Computed values

Cu on Rh(100) (substrate temperature 300 K, deposition rate 0.01 ML/s) by PBE barriers and bonds in kinetic Monte Carlo => log10 of the island density in cm⁻² 12.94, share of the seed surface remaining bare after 1 ML of growth 7.10 %
Be2Te5Zn3 (C2, No. 5), (100) face by DD-RSH-CAM, with the vacuum from r2SCAN => depth of the valence band maximum below the vacuum level from DD-RSH-CAM 5.50 eV, EA (DD-RSH-CAM) 2.43 eV
IF5 (I4mm) by r2SCAN, averaged at 300 K => avg. m_h* 6.11 m_e
ScZr2Po4Te2 (C2/m) by r2SCAN+rVV10 => formation energy per atom -0.90 eV atom⁻¹
O8PbSi2Zr (Pmma, No. 51) by G0W0@r2SCAN => calculated G₀W₀ quasiparticle band gap 3.47 eV
wurtzite indium(III) phosphide (P63mc, No. 186) by HSE06 hybrid DFT => calculated band gap 1.42 eV; vs measured: InP (P63mc): band gap 1.42 eV (nanostructure, 300 K, photoluminescence)
BLaPt3 (P4mm, No. 99) by r2SCAN+rVV10 => density 14.72 g cm⁻³, E_compound − E_competing phases -50 meV atom⁻¹, cohesive energy per atom 6.75 eV atom⁻¹, total DOS at the Fermi energy 0.11 per eV per atom
HgO7U2 (C2/m, No. 12), gap: HSE06, wavelength: 589, thickness: 500 by PBE with spin-orbit coupling, by independent particles and with the shift to HSE06's gap, at 589 nm => n(589 nm) with SOC (for ħω < direct E_g) 2.89, birefringence Δn at 589 nm for a photon energy below the direct gap with spin-orbit coupling included 0.199
Mg2Pt2SiSn (I-42d, No. 122) by r2SCAN meta-GGA => formation energy per atom -0.68 eV atom⁻¹
WSe2, doped with 10^20.6 cm⁻³ Nb, grown at 1100 °C with anion share 0.76 by VASP (PBEsol with hybrid band edges) (remark: in holes, at the solubility limit) => log10 doping limit (cm⁻³) 20.83
Au2Cd2Pb (I4/mmm) by r2SCAN meta-GGA => magnetic moment 0.00 μB per atom
barium tetrahydroaluminate (R-3m, No. 166) by HSE06 hybrid DFT => calculated band gap 4.84 eV
K2Cd2O3 (P21/c) by r2SCAN+rVV10 => density 4.66 g cm⁻³, E_compound − E_competing phases 11 meV atom⁻¹, cohesive energy per atom 3.18 eV atom⁻¹
Li2S4SnSr (I-42m, No. 121) by DD-r2SCANH with spin-orbit coupling => calculated band gap 4.36 eV; vs measured: band gap 3.1 eV (tetragonal)
BrCsF (I4/mmm, No. 139) by r2SCAN meta-GGA => magnetic moment 0.00 μB per atom
As3NaPa2 (P-3m1, No. 164) by DFT (PBE) => formation energy per atom -0.86 eV atom⁻¹
LaRhGe (Pmmn) by r2SCAN+rVV10 => density 8.03 g cm⁻³, E_compound − E_competing phases 18 meV atom⁻¹, cohesive energy per atom 5.67 eV atom⁻¹, total DOS at the Fermi energy 0.56 per eV per atom
Cl6Cs2CuSb (Fm-3m, No. 225) by r2SCAN+rVV10 => magnetic moment 0.00 μB per atom
2H-BaNiO3 (P63/mmc), neutral O vacancy by r2SCAN meta-GGA => vacancy-induced change in total magnetic moment 0.00 Bohr magnetons
H6Li2Pd (Fm-3m, No. 225) by r2SCAN meta-GGA => formation energy per atom -0.23 eV atom⁻¹
Cs2GeCl6 (Fm-3m) by HSE06 hybrid DFT => calculated lowest direct bandgap 3.41 eV
AcIr (Pm-3m, No. 221) by DFT (PBE) => density 13.59 g cm⁻³, E_compound − E_competing phases 173 meV atom⁻¹, cohesive energy per atom 5.91 eV atom⁻¹, total DOS at the Fermi energy 0.50 per eV per atom
AsAuRa (P-6m2, No. 187), (11-22) face by r2SCAN+rVV10 => vacuum work function 3.07 eV
1T-silicon ditelluride by r2SCAN+rVV10 => cell volume per atom 27.9 Å3/atom
PbFCl-type zirconium oxysulfide, (001) face by r2SCAN+D4 => surface energy γ 0.61 J m-2
negatively charged NV center in cubic SiC with one side C atom and strain components of +1.2%, +2% and −2% by PBE spin-spin tensor => D 1331 MHz, E (ZFS) 600 MHz
half-Heusler HfIrSb, (110) face by HSE06, with the vacuum from r2SCAN+rVV10 => IP_HSE06 4.44 eV, electron affinity χ calculated with HSE06 2.68 eV
GdIrSb (Pnma, No. 62), (100) face by RPBE => E_ad of C using RPBE 3.45 eV
Ca2(PF6)2ClF (P-1) by r2SCAN meta-GGA => calculated lowest direct bandgap 6.51 eV
CdP2 (Pna21) by r2SCAN+rVV10 => density 4.18 g cm⁻³, E_compound − E_competing phases -28 meV atom⁻¹, cohesive energy per atom 2.98 eV atom⁻¹; vs measured: density 4.19 g/cm³ (α, single crystal, directly measured density)
NbRhSn (P63/mmc, No. 194), non-spin-polarized by r2SCAN meta-GGA => cell volume per atom 17.2 Å3/atom; vs measured: NbRhSn (F-43m): volume 19.21 Å³/atom (diffraction)
Ge (top layer: 30 nm, [P] = 2×10¹⁹ cm⁻³, substrate: [Ga] = 1×10¹⁷ cm⁻³, anneal: 200 s at 600 °C) by VASP (PBE) => active dopant conc. (surface) 1.98 10¹⁹ cm⁻³